DFT results

Pt2CuAl6 (I4/mmm) was studied in r²SCAN, where its bulk modulus equals 128 GPa.

N at the O position (site 1 of 2) in InO3Y (R32) (1/18 substitution) was studied in r²SCAN, where its theoretical gap between filled and empty levels equals 1.200 eV.

Within r2SCAN+SOC, I at the S position (next to 1 Nb, 1 Ta and 1 W) in a sheet of NbS8TaW2 (1/24 substitution) (remark: doubtful: it includes the strain energy of another functional's geometry) is found to have a substitution energy of 0.70 eV.

Within HSE06@PBE, ClCs6IO2 (P-6m2) is found to have a theoretical band gap of 3.09 eV.

Within PBE, a neutral vacancy on the P sublattice (site 3 of 3) in Al2Ga4N3P3 (P3m1) (36-atom supercell, referenced to the pure elements) is found to have a formation energy of 1.65 eV.

In experiments on MgO3Zn2 (alloy, P63mc), the band gap is 3.99 eV (film, optical transmission). Within HSE06@PBE, the (11-20) face of MgO3Zn2 (P3m1) (d_slab = 9.6 Å) is found to have a theoretical smallest direct gap of 3.458 eV.

Within LDA, BaTa2O6 (Pbam) (remark: doubtful: it includes the strain energy of another functional's geometry) is found to have a formation energy of -3.36 eV/atom.

The (010) face of Pb3S5Sn2 (C2/m) (d_slab = 4.2 Å) was studied in PBE, where its surface energy equals 0.14 J/m2.

Within PBE, the neutral O interstitial in Al2GaInN4 (Pm) (cell size N_atoms = 32) is found to have a largest shift of a host atom of 0.637 Å.

An ultrathin sheet of CdMgO4Sn2 was studied in PBEsol, where its lattice constant a equals 3.991 Å, its mean distance to the nearest neighbour equals 2.070 Å, its height between the outermost atoms equals 1.765 Å, its mean distance from Cd to its 4 nearest neighbours equals 2.168 Å and its mean distance from Mg to its 4 nearest neighbours equals 1.974 Å.

The (11-20) face of NbP (P-6m2) (d_slab = 10.0 Å) was studied in LDA, where its density of states within about 0.2 eV of the Fermi level equals 0.595 states/eV per atom.

CoFe2MnNi2Pt2 (C2/m) was studied in MACE-MPA-0 (machine-learned potential), where its shear modulus (Hill average) equals 94.64 GPa, its Young's modulus (Hill average) equals 244.0 GPa, its highest zone-centre vibration of the computed cell equals 279.3 cm⁻¹ and its energy of mixing from Fe2CoPt2Ni3 and Fe2CoPt2Mn3 in the C2/m structure equals -27.13 meV/atom.

Within PBEsol, Cr at the Fe position in CuFeNi (P3m1) (1/9 substitution) (remark: doubtful) is found to have a density of states within about 0.4 eV of the Fermi level of 0.889 states/eV per atom, a spin polarisation near the Fermi level of -41.52 %, a net spin moment of the cell of 21.81 μB and a largest spin moment on one atom of 2.385 μB.

Within PET-MAD-S 1.6 (machine-learned potential), Au2CuSn3 (P-3m1) is found to have a formation energy of -0.09 eV/atom.

An ultrathin sheet of AsBrZn2 was studied in LDA (remark: doubtful), where its electron affinity equals 4.20 eV.

Within r²SCAN, Cu substituting for Ir in Mn2IrCoGe2 (P-6m2) (1 in 6) is found to have a density of states within about 0.4 eV of the Fermi level of 0.488 states/eV per atom, a spin polarisation near the Fermi level of -16.68 %, a net spin moment of the cell of 47.68 μB and a largest spin moment on one atom of 3.511 μB.